{"compound": "cubic perovskite CaCl3Cs", "space_group": "Pm-3m, no. 221", "method": "vdW-DF3-opt2", "V/N [Å3/atom]": 30.6}
{"compound": "C15 Cu2Mg", "method": "r2SCAN-L", "V/N [Å3/atom]": 14.2, "expt.": "volume = 14.42 Å³/atom (diffraction)"}
{"compound": "CrF2", "space_group": "P21/c", "method": "HSE06+D3", "remark": "D3 may have made this false", "V/N [Å3/atom]": 12.8, "expt.": "volume = 12.96 Å³/atom (diffraction)"}
{"compound": "CeIn5Rh", "space_group": "P4/mmm, no. 123", "method": "PBE0", "V/N [Å3/atom]": 23.6}
{"compound": "H3O6RbSe2", "space_group": "P212121, no. 19", "method": "revPBE", "V/N [Å3/atom]": 17.4, "expt.": "volume = 13.74 Å³/atom (diffraction)"}
{"compound": "scheelite-type BaO4W", "space_group": "I41/a, no. 88", "method": "r2SCAN0", "V/N [Å3/atom]": 16.6}
{"compound": "chalcopyrite CuAlS2", "space_group": "I-42d", "method": "OFR2", "V/N [Å3/atom]": 18.1, "expt.": "volume = 18.38 Å³/atom (diffraction)"}
{"compound": "CeClO4W", "space_group": "Pc, no. 7", "method": "r2SCAN+D3", "V/N [Å3/atom]": 15.7, "expt.": "volume = 15.78 Å³/atom (298 K, diffraction)"}